At the HSE06 level, delafossite AgInO2 shows a calculated band-gap energy of 1.6 eV. Measurements on it find a band gap of 1.92 eV (α, delafossite).
According to GLLB-SC, MgSc2S4 thiospinel (+1.5% uniaxial strain along [001]) has a calculated band-gap energy of 3.3 eV. As measured, unstrained MgSc2S4 (Fd-3m) has a band gap of 3.0 eV (powder, 300 K, optical).
At the HSE06+D3(BJ) level, TaPtSe3Te in Cm shows a calculated band-gap energy of 0.0 eV.
At the HSE06 level, K2AgAuSe2 in P-6m2 (on the lattice of K2AgAuTe2) shows a calculated band-gap energy of 0.0 eV.
At the HSE06 level, CuScAlSe2Te2 in C2 shows a calculated band-gap energy of 0.0 eV.
At the HSE06 level, Ta3CrAl2C2 in P3m1 (+2% biaxial strain in the (0001) plane) shows a calculated band-gap energy of 0.0 eV.
At the PBEsol level, MgRuCuZn in Pmmm (+1.2% biaxial strain in the (001) plane) shows a calculated band-gap energy of 0.0 eV.
According to HSE06, CsCuF3 in P4/mbm has a calculated band-gap energy of 3.7 eV.
According to DD-r2SCANH, SrZrN2 in I-42d (at 6 GPa) has a calculated band-gap energy of 3.7 eV.
According to DD-RSH-CAM, Ca3Al3Sn2NbO14 in P321 has a calculated band-gap energy of 6.4 eV.
According to HSE06, LiCa2AgCl6 in R3 has a calculated band-gap energy of 5.3 eV.
According to LMBJ, CuCdHgGaTe4 in I-4 has a calculated band-gap energy of 0.8 eV.
At the HSE06 level, LaAgC in P4/nmm shows a calculated band-gap energy of 0.0 eV.
At the PBEsol level, MnRu2As in P4/mmm (spins 120° spiral) shows a calculated band-gap energy of 0.0 eV.
At the PBEsol level, Mg3Pd4In2 in P-3m1 shows a calculated band-gap energy of 0.0 eV.
According to PBE0-1/3, C4H5IN2O in P-1 (at 2 GPa) has a calculated band-gap energy of 5.9 eV.